First-principles data

Compound & Space group & Case & experiment & Method & Remark & Result \\
\hline
TiAlGa2O6 & R3 & - & - & SevenNet-l3i5 (machine-learned potential) & - & modulus of rigidity (Hill average) 79.98 GPa; Hill-averaged Young's modulus 212.5 GPa; C$_{11}$ 349.8 GPa; C$_{12}$ 175.8 GPa; C$_{13}$ 132.4 GPa; C$_{33}$ 294.8 GPa \\
LiAg$_{2}$Cd & P4/mmm & (110) facet, 4.5-Å-thick slab & - & PBEsol & - & WF 3.62 eV \\
Bi2Te3-type indium sesquitelluride & - & substitutional Bi impurity at the Te site (BiTe) (6-fold site), 8.33% Bi substitution & - & PBE+D3 & - & density of states within about 0.4 eV of the Fermi energy 0.399 states/eV per atom \\
Sr3Zr2RuO9 & P-3m1 & - & - & PBEsol & - & mass density 5.758 g/cm^3; average distance from each atom to its closest neighbor 2.169 Å; a-axis lattice constant 5.725 Å; unit-cell parameter c 7.014 Å; Zr–neighbour distance averaged over the 6 closest atoms 2.056 Å \\
Hf$_{2}$CN & P4/mmm & - & - & PW91 & doubtful: it includes the strain energy of another functional's geometry & ΔE$_{mix}$ vs. Fm$\bar{3}$m HfC and Fm$\bar{3}$m HfN -68.98 meV per atom \\
YSc2N3 & Cmcm & (001) surface, 11.7 Å film & - & r2SCAN & - & electron affinity (EA) 2.87 eV \\
SrS (strontium monosulfide) & - & thin film exposing the (110) face, ~8 Å thick, outermost Sr replaced by Sn & - & optB88-vdW & - & valence band maximum below the vacuum level 5.40 eV \\
HfSiO$_{4}$ (hafnium(IV) silicate) & Cmmm & - & HfSiO4 (amorphous): band gap = 6.0 eV & PBEsol & - & calculated bandgap 1.85 eV \\
elemental gallium-I & - & (010) facet, 11.6-Å-thick slab & bulk Ga (Cmce): band gap = 0 eV (a metal, no gap) & MS2 & - & calculated bandgap 0.00 eV \\
ScBiSb$_{2}$Se$_{3}$Te$_{3}$ & Pm & two-dimensional (2D) nanosheet, 2L & - & HSE06 & - & calculated minimum direct energy gap 0.859 eV \\
In$_{3}$Ga$_{3}$SbAs$_{5}$ & Cm & - & - & PBEsol & - & Sb–neighbour distance averaged over the 4 closest atoms 2.695 Å; As–neighbour distance averaged over the 4 closest atoms 2.556 Å \\
cubic barium manganese trioxide & - & neutral O interstitial (O$_{i}$), 40-site supercell, all Δμ = 0 relative to the elemental phases & - & PBEsol & - & formation enthalpy 2.14 eV \\
Be$_{3}$Te$_{2}$S & Cc & substitutional Li impurity at the Be site (LiBe) (site 3 of 3), 1 out of 18 & - & r2SCAN & - & a-axis lattice constant 6.643 Å; b lattice parameter 11.56 Å; unit-cell parameter c 6.626 Å; d$_{avg}$ (doped site to nearest atom) 2.256 Å; ΔV$_{atom}$/V$_{atom}$ 1.074 % \\
Ga3Al2AsSb4 & Cm & - & - & PET-OMat-S (machine-learned potential) & - & atomic volume 28.7 Å3/atom \\
ordered LiGa$_{0.5}$Al$_{0.5}$Te$_{2}$ & I$\bar{4}$ & neutral antisite Al on the Ga sublattice (AlGa), 32-site supercell, all Δμ = 0 relative to the elemental phases & - & PBE+D3(BJ) & doubtful: it includes the strain energy of another functional's geometry & formation enthalpy -0.30 eV \\
B4N3P & R-3m & sheet, 5 layers & - & PBE+D3(BJ) & doubtful & valence band maximum below the vacuum level 5.76 eV \\
ordered Sn$_{0.25}$Ge$_{0.75}$ & R3m & substitutional Si impurity at the Ge site (SiGe) (next to 4 Ge), +0.5% biaxial strain in the (0001) plane (cubic {111}), 1 in 21 substituted & - & PBEsol & - & substitution energy 0.15 eV \\
Ga$_{4}$Al$_{4}$PNSb$_{6}$ & I$\bar{4}$2m & - & - & PBEsol & - & mass density 4.831 g/cm^3; average distance from each atom to its closest neighbor 2.447 Å; a-axis lattice constant 5.856 Å; unit-cell parameter c 23.30 Å; P–neighbour distance averaged over the 4 closest atoms 2.568 Å; N–neighbour distance averaged over the 4 closest atoms 2.070 Å \\
Cu2InAlO4 & P-3m1 & (10-10) surface, 8.0 Å film & - & r2SCAN & - & surface formation energy 0.70 J/m² \\
ordered InP$_{0.25}$As$_{0.5}$Sb$_{0.25}$ & R3m & - & - & PBEsol & - & a-axis lattice constant 4.343 Å; unit-cell parameter c 42.67 Å \\
RhAuPb$_{4}$ & I422 & (100) facet, 7.1-Å-thick slab & - & PBE & - & surface formation energy 0.35 J/m² \\
ordered GaSe$_{0.875}$S$_{0.125}$ & P1 & neutral Ga vacancy defect (VGa) (site 7 of 8), 32-site supercell, all Δμ = 0 relative to the elemental phases & - & PET-OMat-S+D3(BJ) (machine-learned potential) & - & formation enthalpy 2.18 eV \\
ZrMoN$_{2}$ & P$\bar{6}$m2 & - & - & PBEsol & - & density of states within about 0.4 eV of the Fermi energy 0.426 states/eV per atom \\
MoCoSi & Pnma & (001) facet, 10.4-Å-thick slab & - & revPBE & doubtful: it includes the strain energy of another functional's geometry & surface formation energy 2.69 J/m² \\